formula  symmetry  theory  result  measured
Ta2O5 (tantalum oxide)  C2, no. 5  r2SCAN meta-GGA  r2SCAN band gap without spin-orbit coupling 2.87 eV  Ta2O5 (Amm2): band gap = 4.0 eV (powder, diffuse reflectance)
AlB2-type NbB2  -  r2SCAN meta-GGA  size of the B NMR quadrupolar coupling C_Q 0.080 MHz; highest NQR transition frequency for B 0.040 MHz  -
In2O(AsO4)  P-1, no. 2  r2SCAN meta-GGA  computed bandgap 2.28 eV  -
Ta3Mo  Cmmm  r2SCAN meta-GGA  Ta–Mo nearest-neighbor distance 2.80 Å; minimum Ta–Ta interatomic distance 2.85 Å  -
YMg14Si (yttrium magnesium silicide)  Amm2, no. 38  r2SCAN meta-GGA  electron occupation of the 4d subshell per yttrium atom 3.0; centre of gravity of the occupied Y 4d states with respect to the Fermi energy -1.57 eV; electron occupation of the 3p subshell per silicon atom 3.8; centre of gravity of the occupied Si 3p states with respect to the Fermi energy -2.64 eV  -
hexagonal Nd(OH)3  -  r2SCAN meta-GGA  V/N 9.6 A^3/atom  -
SrMg4Si2 (strontium magnesium silicide)  P42/mnm, no. 136  r2SCAN meta-GGA  Drude plasma frequency 2.92 eV; rms Fermi velocity ⟨v_F²⟩^(1/2) 4.65 ×10⁵ m/s; bulk resistivity × electron mean free path 29.2 ×10⁻¹⁶ Ω m²; ω_p,min 2.60 eV; ω_p,max 3.07 eV; figure of merit ρλ along the optimal transport axis 28.1 ×10⁻¹⁶ Ω m²  -
Y5Si2B8  P4/mbm  r2SCAN meta-GGA  Bader volume averaged over Y sites 14.7 Å^3; Bader volume averaged over Si sites 28.1 Å^3; Bader volume averaged over B sites 10.4 Å^3  -
CoAuSn4  P4/mmm  r2SCAN meta-GGA  R(450 nm) 61 %; R(550 nm) 61 %; R(633 nm) 59 %; R(650 nm) 60 %  -
Ni8GeAs2  C2/m, no. 12  r2SCAN meta-GGA  optical dielectric constant (real part, 633 nm) -4.5; imaginary part of the dielectric function at 633 nm 18  -
Ca2La2Co  P4/mmm  r2SCAN meta-GGA  shear modulus 16.9 GPa; modulus of elasticity 42.7 GPa; transverse contraction ratio 0.26; mass density 4.04 g/cm3; inverse volume compressibility 29.8 GPa; A_U 0.12  -
MnSn2S3 (manganese tin sulfide)  Pnma, no. 62  r2SCAN+rVV10  electron occupation of the 3d subshell per manganese atom 5.3; band center ε_3d − E_VBM of occupied Mn states -3.16 eV; electron occupation of the 5s subshell per tin atom 1.9; band center ε_5s − E_VBM of occupied Sn states -5.99 eV; electron occupation of the 5p subshell per tin atom 1.7; electron occupation of the 3p subshell per sulfur atom 4.8  -
C14H12FeN2O6  C2/c, no. 15  r2SCAN+rVV10  formation enthalpy -0.35 eV atom⁻¹  -
Au3NbTe2Se2  Cmm2, no. 35  r2SCAN+rVV10  elastic stiffness constant C11 65.6 GPa; elastic stiffness constant C12 25.4 GPa; elastic stiffness constant C13 19.9 GPa; elastic stiffness constant C22 61.3 GPa; elastic stiffness constant C23 18.4 GPa; elastic stiffness constant C33 65.0 GPa  -
Nb-Mo-Mn compound Nb3MoMn8  P1, no. 1  r2SCAN meta-GGA  zz component of the Mo electric-field-gradient tensor in its principal axis system 3.99 ×10²¹ V/m²; EFG asymmetry (Mo) 0.53; size of the Mo NMR quadrupolar coupling C_Q 2.12 MHz; highest NQR transition frequency for Mo 0.607 MHz  -
Sc5Bi2As (scandium bismuth arsenide)  Pnma, no. 62  r2SCAN meta-GGA  electron occupation of the 4s subshell per arsenic atom 1.6; centre of gravity of the occupied As 4s states with respect to the Fermi energy -11.53 eV; electron occupation of the 4p subshell per arsenic atom 4.1; centre of gravity of the occupied As 4p states with respect to the Fermi energy -3.59 eV  -